We ran DFT (PBE) on PbTi$_{2}$HfO$_{6}$ (P4/mmm) (remark: doubtful: it includes the strain energy of another functional's geometry) and found that its formation energy is -2.33 eV/atom. When CsCl-type OsSi (+1.5% shear strain between [110] and [001]) is calculated with optB88-vdW, the energy relative to the unstrained cell is 0.720 meV/atom and the shear stress is 1.251 GPa. We ran DFT (PBE) on K$_{6}$TaNbSe$_{16}$ (C2) (-1% biaxial strain in the (001) plane) and found that its volume is 31.5 Å³/atom. We ran HSEsol on MgCdSn2O6 (R3) (at 8 GPa) and found that its calculated band gap is 3.33 eV. When Ba2SrTi3O9 (P4/mmm) is calculated with DFT (PBEsol), the lattice constant a is 3.956 Å, the lattice constant c is 11.86 Å, the density is 5.814 g/cm³ and the mean distance to the nearest neighbour is 2.130 Å. As measured, Si0.5Ge0.5 (diamond-type random alloy, Fd-3m) has a highest zone-centre phonon of 490 cm⁻¹ (film, 300 K, Raman scattering). We ran GFN1-xTB (tight binding) on SiGe (Imm2) (remark: without LO-TO splitting) and found that its highest zone-center phonon is 429 cm-1. We ran DFT-LDA on PbSi$_{5}$N$_{8}$ (Pm) and found that its electron effective mass is 0.56 m_e. When Ta$_{9}$Co$_{2}$S$_{6}$ (P$\bar{6}$2m) (+0.75% biaxial strain in the (0001) plane) is calculated with DFT (PBE), the lattice constant a is 10.36 Å, the lattice constant c is 3.324 Å, the density is 10.43 g/cm³, the mean distance to the nearest neighbour is 2.467 Å, the shortest distance from Ta to its first shell of neighbours is 2.419 Å and the longest distance from Ta to its first shell of neighbours is 2.552 Å.